Calculated properties

According to PET-MAD-S 1.6 (machine-learned potential), CdZn5S4Se2 in P3m1 has a lowest optical phonon at the zone centre (negative if imaginary) of 31.29 cm⁻¹. At the DFT (LDA) level, ZrAlSe in P4/nmm (in the unit cell of ZrGaSe) shows a density of states within about 0.2 eV of the Fermi level of 0.496 states/eV per atom. According to DFT-r2SCAN, B2NP in I-42d has a calculated smallest direct gap of 2.727 eV. At the optB88-vdW level, Li3AgBr3I in Cm (remark: doubtful) shows a hole mass (harmonic mean over directions) of 1.899 m_e. At the evGW0@r2SCAN level, RbSnSe2F in P21/m shows a calculated smallest direct gap of 2.399 eV. At the MACE-MPA-0 (machine-learned potential) level, PbMnF6 in R-3 (in the unit cell of PbReF6) (remark: doubtful) shows a lowest optical phonon at the zone centre (negative if imaginary) of 48.52 cm⁻¹. At the MACE-MPA-0 (machine-learned potential) level, TaNiSi in F-43m shows a bulk modulus of 233 GPa. At the r2SCAN+D3(BJ) level, ZrSn3SSe7 in P3m1 shows a formation energy of -0.74 eV per atom. At the MACE-MPA-0 (machine-learned potential) level, MgCdSn2O6 in R3 shows a shear modulus (Hill average) of 75.06 GPa, a Young's modulus (Hill average) of 194.7 GPa, an elastic constant C11 of 280.7 GPa, an elastic constant C12 of 125.0 GPa, an elastic constant C13 of 104.1 GPa and an elastic constant C33 of 225.6 GPa. Experimentally, K2Te (Fm-3m) has a volume of 46.50 Å³/atom (diffraction). At the SCAN level, antifluorite K2Te shows a volume of 44.6 Å³ per atom. According to PBEsol+D3, LiCa2NSe in P4/mmm has a calculated band gap of 0.76 eV. According to SevenNet-l3i5 (machine-learned potential), SrAuSn in P4/nmm (remark: without LO-TO splitting) has a highest zone-center phonon frequency of 113 cm⁻¹. According to rev-vdW-DF2, ScSF in P4/nmm has a calculated band gap of 0.72 eV. At the DFT-PBEsol level, VPdS2 in R-3m shows a lattice constant a of 3.054 Å, a lattice constant c of 22.53 Å, a density of 6.062 g/cm³ and a mean distance to the nearest neighbour of 2.278 Å. According to DFT-HSE06, CaGeP2O8 in C2/m (in the unit cell of CaSnP2O8) has a calculated smallest direct gap of 5.784 eV. At the GFN1-xTB (tight binding) level, NbWSSe3 in P3m1 (-0.8% biaxial strain in the (0001) plane) (remark: doubtful: it relaxed to a cell whose proportions differ from the given one's by over 8%) shows a density of states within about 0.2 eV of the Fermi level of 0.799 states/eV per atom, an energy relative to the unstrained cell of 1.162 meV/atom and a mean in-plane stress, positive in tension of -1.324 GPa.